With HSE06, we obtain for chalcopyrite magnesium germanium arsenide (at 1.5 GPa) (remark: without LO-TO splitting) a top zone-centre optical mode of 304 cm⁻¹.
Calculations on fluorite-type strontium chloride (-1.6% [110] uniaxial strain) with MACE-MPA-0+D3(BJ) (machine-learned potential) yield an atomic volume of 27.9 Å^3/atom. In the lab, unstrained SrCl2 (Fm-3m) shows a volume of 28.23 Å³/atom (diffraction).
With r2SCAN+D3(BJ), we obtain for 1T-hafnium disulfide (P3̄m1, trigonal) (+1.2% [11̄00] uniaxial strain) a calculated band-gap energy of 1.36 eV. When unstrained HfS2 (P-3m1) is measured, the band gap is 1.9 eV.
With HSE06, we obtain for Al₂Ga₂InAs₅ (I4̄m2, tetragonal) a calculated Eg (direct) of 1.418 eV.
With r2SCAN+SOC, we obtain for Pt2CuIn (I4/mmm) an average DOS within approximately ±0.2 eV of the Fermi level of 0.277 states/eV per atom and an average vF of 9.427 10⁵ m/s.
Calculations on AlCu₂La (R3̄m, rhombohedral) with PET-MAD-S 1.6 (machine-learned potential) yield a heat of formation of -0.37 eV per atom.
Calculations on In₂PAs (P3m1, trigonal) with r2SCAN (remark: without LO-TO splitting) yield a top zone-centre optical mode of 327 cm⁻¹.
With PET-OMAD-S (machine-learned potential), we obtain for In₄AuCu (P4/mmm, tetragonal) a bulk modulus B0 of 66 GPa.